- C2 In1 Mg1 Mn6 in Fm-3m, spins ferromagnetic: LDA computed VBM–CBM gap 0.00 eV
- Ga1 In1 S3 in R3c, +3% shear strain between [11-20] and [1-100]: PBE computed VBM–CBM gap 0.16 eV; vs measured: unstrained Ga1 In1 S3 (P61): band gap 2.73 eV (imaging spectroscopic ellipsometry)
- Ag1 Cl4 Cu3 in P-43m: GFN1-xTB (tight binding) computed VBM–CBM gap 1.73 eV
- Al1 As1 Ga1 In2 P3 in Pmm2, at 3 GPa: HSE06@PBE computed VBM–CBM gap 1.82 eV
- C2 Ge1 Si1 in P-6m2, at 8 GPa: HSE03 computed VBM–CBM gap 0.00 eV
- Cd1 Mg4 O5 in I-4m2, -2.4% biaxial strain in the (001) plane: B3LYP computed VBM–CBM gap 3.74 eV
- Ag1 Al3 Cu1 in Cm, +1.6% uniaxial strain along [100]: SCAN computed VBM–CBM gap 0.00 eV
- Al3 Ga3 In2 N8 in Pm, -1% biaxial strain in the (001) plane: mBJ computed VBM–CBM gap 1.98 eV